formula & symmetry & case & theory & remark & volume [Å3/atom] & experiment \\
\hline
Bi4Sn & I4/mmm & - & PBE & - & 31.3 & - \\
Ba$_{2}$ZrTiO$_{6}$ & P4mm & - & PBEsol & - & 13.8 & - \\
GeSi3 & C2/m & - & PET-MAD-S 1.6 (machine-learned potential) & - & 20.8 & - \\
CrNb$_{3}$C$_{2}$N$_{2}$ & P$\bar{6}$m2 & - & MACE-MPA-0 (machine-learned potential) & not the ground state & 10.7 & - \\
theta-aluminum oxide & - & uniaxial strain ∥ [010]: +0.8% & rigid-ion Morse (force field) & - & 9.0 & unstrained Al2O3 (C2/m): volume = 9.37 Å³/atom (diffraction) \\
antimony(V) oxide & P2$_{1}$/c & -1.6% biaxial strain parallel to (100) & PET-MAD-S 1.6 (machine-learned potential) & - & 11.3 & unstrained Sb2O5 (C2/c): volume = 11.37 Å³/atom (diffraction) \\
dicobalt phosphide & Fm$\bar{3}$m & - & PBEsol & - & 11.0 & Co2P (Pnma): volume = 10.92 Å³/atom (diffraction) \\
Ni$_{4}$Cu$_{3}$In$_{7}$ & P3m1 & P = 5 GPa & PBE & doubtful & 17.7 & - \\